Compound & Space group & System & Functional & Remark & Result & expt. \\
\hline
alpha-CdSO4 & Pmn21 & - & r2SCAN+D3(BJ) & - & cell volume per atom 12 Å3/atom & volume 12.12 Å³/atom (diffraction) \\
ZrTaB$_{4}$ & P6/mmm & point defect Mo$_{Zr}$, 1 in 4 & PBE & doubtful: it includes the strain energy of another functional's geometry & energy of substitution 2.4 eV & - \\
Mg3S2Te & P3m1 & Al substituting for Mg (next to 1 S and 3 Te), 1 in 12 & r2SCAN+rVV10 & doubtful: it includes the strain energy of another functional's geometry & energy of substitution 2.3 eV & - \\
Cu2InAlO4 & P-3m1 & (10-10) surface, 8.1 Å film & r2SCAN+rVV10 & - & γ$_{surf}$ 0.9 J m-2 & - \\
MoW$_{5}$ & Cmmm & (010) slab, 20.2 Å film & PBE & - & mean distance to the closest neighbouring atom 2.725 Å; separation of the film's two opposite outermost atomic planes 17.88 Å; min. internuclear distance 2.682 Å & - \\
Cr2MnO4 & Fd-3m & - & TPSS & not the ground state; doubtful: it includes the strain energy of another functional's geometry & formation energy per atom -1.9 eV atom⁻¹ & - \\
2H β-GaSe & - & two-dimensional crystal, 2 layers & GLLB-SC & - & harmonic mean of the directional hole effective masses 2.903 m0 & - \\
La2InGaO6 & R-3 & - & revPBE & - & conduction-band effective mass 0.48 m0 & - \\
Bi$_{2}$Sb$_{2}$Se$_{3}$Te$_{3}$ & Cm & - & HSE06@PBE & - & calculated max. energy gap near E$_{F}$ 0.272 eV; calculated E$_{LUMO}$ − E$_{HOMO}$ 0.272 eV & - \\
MgCdHg$_{2}$Te$_{4}$ & Pmm2 & - & PBEsol & - & calculated band gap 0.4 eV & - \\
La3YO6 & Pm & neutral La vacancy (site 3 of 3), 30-atom cell & PBE & - & net spin magnetisation per cell 3 Bohr magnetons; maximum spin magnetic moment on a single atom 0.559 Bohr magnetons & - \\
PtCu$_{5}$ & P$\bar{3}$m1 & (10$\bar{1}$0) slab, 9.1 Å film & PBEsol & - & γ$_{surf}$ 1.8 J m-2 & - \\
Cd$_{2}$Mg$_{2}$S$_{3}$Te & Pm & - & PBEsol & - & formation energy per atom -0.9 eV atom⁻¹ & - \\
Cs-I & - & - & PBEsol & - & cell volume per atom 108 Å3/atom & volume 110.45 Å³/atom (5 K, diffraction) \\
ScInN$_{2}$ & P4/mmm & - & PET-MAD-S 1.6 (machine-learned potential) & - & cell volume per atom 12 Å3/atom & - \\
LaScNb$_{2}$O$_{8}$ & I$\bar{4}$ & - & PBE & doubtful & harmonic mean of the directional hole effective masses 1.808 m0 & - \\
NaGa$_{4}$ & I4/mmm & - & PBEsol & - & lattice parameter along the a axis 4.201 Å; unit cell dimension c 11.25 Å & a = 4.226, c = 11.263 Å \\
MgCdZn$_{2}$O$_{4}$ & Pm & - & PBEsol & - & density 5.352 g/cm^3; mean distance to the closest neighbouring atom 1.988 Å; mean separation ⟨d⟩ between cadmium and its 4 closest neighbors 2.170 Å; mean separation ⟨d⟩ between magnesium and its 4 closest neighbors 1.962 Å & - \\
Li$_{6}$CaCl$_{8}$ & Fm$\bar{3}$m & point defect Pb$_{Li}$, 1 in 12 & HSE06@PBE & - & calculated max. energy gap near E$_{F}$ 3.220 eV; calculated E$_{LUMO}$ − E$_{HOMO}$ 1.337 eV; net spin magnetisation per cell 1 Bohr magnetons; maximum spin magnetic moment on a single atom 0.186 Bohr magnetons & - \\
Ni$_{2}$GeSi & Pmc2$_{1}$ & (010) slab, 5.6 Å film & PBEsol & - & mean distance to the closest neighbouring atom 2.262 Å; separation of the film's two opposite outermost atomic planes 4.079 Å; min. internuclear distance 2.225 Å & - \\
HfVS$_{4}$ & C2/m & - & r2SCAN & - & electronic DOS in a window of about ±0.2 eV centered on the Fermi energy 0.327 states/eV per atom; spin polarisation of the electronic states near the Fermi level 88.88 %; maximum spin magnetic moment on a single atom 1.127 Bohr magnetons & - \\
CdTe & I$\bar{4}$m2 & under +0.75% of biaxial strain in the (001) plane & PBEsol & - & lattice parameter along the a axis 4.628 Å; unit cell dimension c 6.408 Å & - \\
Ga$_{3}$AlAs$_{4}$ & P3m1 & (11$\bar{2}$0) slab, 6.0 Å film & PBEsol & - & valence band maximum below the vacuum level 5.4 eV & - \\
GaAs & - & (110) slab, 16.1 Å film & PBEsol & - & γ$_{surf}$ 0.7 J m-2 & surface energy 0.86 J/m² (zinc-blende, (110) face) \\